| crystal | space group | case | method | remark | result | experiment |
|---|---|---|---|---|---|---|
| rhombohedral Bi2 I2 P2 Sn1 | R3m | - | PBE+D3(BJ) | - | electronic DOS in a window of about ±0.2 eV centered on the Fermi energy 0.576 states/eV per atom | - |
| Fe6CoPd | Amm2 | +2.25% shear strain between [100] and [010] | PBEsol | - | average nearest-neighbor distance ⟨d_NN⟩ 2.427 Å; shortest Pd–neighbor distance in the first coordination shell 2.477 Å; maximum distance from Pd to its first-shell neighbors 2.885 Å | - |
| zinc-blende ZnO | - | (111) plane strained biaxially by -1% | RPBE | - | energy relative to the unstrained structure 1.932 meV per atom; ⟨σ_∥⟩ (tension positive) -2.238 GPa | - |
| Hf | Im-3m | - | PET-OMAD-S (machine-learned potential) | doubtful: the cell is unstable against strain in DFT | single-crystal elastic constant C11 36.89 GPa; single-crystal elastic constant C12 112.8 GPa; single-crystal elastic constant C44 39.61 GPa | - |
| trigonal ordered W0.5Mo0.5S1.5Te0.5 | P3m1 | - | LDA | - | conduction-band effective mass 0.56 m0 | - |
| cubic perovskite SnTiO3 | - | - | MACE-MPA-0 (machine-learned potential) | - | average volume per atom 12.3 Å3/atom | - |
| cubic ordered Sn0.5Si0.5O2 | F-43m | - | PBEsol | - | average volume per atom 22.4 Å3/atom | - |
| C14 Laves phase TiFe2 | P63/mmc | +3% strain applied along the [11-20] axis | PBEsol | - | average volume per atom 12.0 Å3/atom | unstrained TiFe2 (P63/mmc): volume 13.00 Å³/atom (diffraction) |
| monoclinic Co1 Li7 Mn4 O12 | C2 | (001) plane strained biaxially by -1% | PBEsol | not the ground state | maximum distance from Li to its first-shell neighbors 2.153 Å; ε_⊥ (normal to the (001) plane) 0.463 % | - |
| monoclinic Cu1 In1 O8 W2 | C2/c | (100) plane strained biaxially by -1.2% | PBEsol | - | average volume per atom 11.4 Å3/atom | unstrained Cu1 In1 O8 W2 (C2/c): volume 11.68 Å³/atom (diffraction) |
| tetragonal ordered Si0.5Ge0.5 | I-4m2 | - | PBE | - | lattice parameter along the a axis 3.960 Å; lattice parameter c 16.81 Å; crystallographic density D_x 3.805 g/cm3; average nearest-neighbor distance ⟨d_NN⟩ 2.414 Å | - |
| tetragonal La1 Ni2 Si1 Zn1 | I4mm | - | PET-OMat-S (machine-learned potential) | - | lowest zone-center optical phonon frequency (negative if imaginary) 50.09 cm⁻¹ | - |